CsRbCd2P2 in P4mm, +1.6% biaxial strain in the (001) plane; HSE06 (remark: without LO-TO splitting); ω_max(Γ) 237 cm^-1
Nb8Ag in I4/mmm; PET-OMat-S (machine-learned potential); elastic constant C44 33.71 GPa; Voigt-Reuss-Hill Poisson ratio ν_VRH 0.394; isotropic aggregate VP 4.973 km s⁻¹; vt (polycrystal) 2.078 km s⁻¹; θD from elastic constants 265.6 K
indium gallium telluride In2GaTe3 in P-3m1, No. 164, ε_biax = -1% in the (0001) plane; r²SCAN (remark: doubtful); ħω_p,c 5.445 eV; strain energy 1.055 meV per atom
TaAsS in P21/c, No. 14; PBEsol; θD from elastic constants 248.0 K
GeHf2C3 in P3m1, No. 156; r²SCAN (remark: without LO-TO splitting); ω_max(Γ) 726 cm^-1
Fe2PtPd intermetallic in P4/mmm, No. 123; LDA; near-Fermi-level density of states (DOS, window half-width ≈ 0.2 eV) 0.719 states/eV per atom; average band velocity magnitude at EF 4.151 10⁵ m/s; spin polarisation of the electronic states near the Fermi level -26.51 %; largest on-site spin moment 2.704 μB
calcium bismuth oxide Ca4Bi2O in I4/mmm, No. 139, [001], [110] shear strain component = +6.75%; MACE-MPA-0 (machine-learned potential); strain energy 11.00 meV per atom; shearing stress 1.787 GPa
barium lanthanum titanium oxide BaLa2TiO6 in R3, No. 146; MACE-MPA-0+D3(BJ) (machine-learned potential) (remark: without LO-TO splitting); ω_max(Γ) 574 cm^-1
Zn4PbSe3Te2 in R3m, No. 160, in the CdZn4Se3Te2 lattice; r2SCAN+rVV10; calculated VBM–CBM gap 0.8 eV
Zn2Be2STe3 in P-4m2, No. 115; DD-RSH-CAM; calculated minimum direct band gap 2.532 eV
InGaBAlP4 in Pm, No. 6; HSE06; min. optical phonon freq. at Γ (imag. as negative) 68.33 cm^-1
Zr2AgAuZn2 intermetallic in P-6m2, No. 187; PET-MAD-S 1.6 (machine-learned potential); elastic constant C44 37.09 GPa; Voigt-Reuss-Hill Poisson ratio ν_VRH 0.329; isotropic aggregate VP 4.049 km s⁻¹; vt (polycrystal) 2.042 km s⁻¹; θD from elastic constants 260.6 K
wolfram (W); r²SCAN; electron-phonon resistivity at 300 K 5 μΩ·cm [measured: resistivity 5.65 μΩ cm (bulk)]
AlB2-type scandium diboride; MS0; volume 10 Å^3/atom [measured: volume 10.08 Å³/atom (diffraction)]
Zn4S2SeTe in P-4m2, No. 115; r2SCAN+D3(BJ)-ATM; volume 22 Å^3/atom
Mg2CuAs2O8 in P-1, No. 2; MACE-MPA-0 (machine-learned potential); bulk modulus K 70 GPa
calcium zinc oxide CaZnO2 in P-4m2, No. 115; LDA; min. optical phonon freq. at Γ (imag. as negative) 180.5 cm^-1
vacancy-ordered double perovskite rubidium hexabromotellurate(IV), in the Cs2TeBr6 lattice; PBEsol; CBM effective mass 0.39 mₑ
SrRuIrO6 in P312; r²SCAN (remark: doubtful; without LO-TO splitting); ω_max(Γ) 658 cm^-1
LaPd2Ag3 in P6/mmm; HSE03+SOC; calculated VBM–CBM gap 0.0 eV
Ru2Ni3Ag intermetallic in P4/mmm, No. 123; r2SCAN-L; calculated VBM–CBM gap 0.0 eV
HfZrN2O in I4mm, at 9 GPa; r²SCAN; min. optical phonon freq. at Γ (imag. as negative) 129.6 cm^-1
zincblende magnesium selenide in F-43m, No. 216; PBEsol; static dielectric constant κ 7
cesium potassium silver antimonide Cs3K2AgSb2 in R-3m, No. 166, ε_biax = -3% in the (0001) plane; TPSSh; calculated VBM–CBM gap 1.7 eV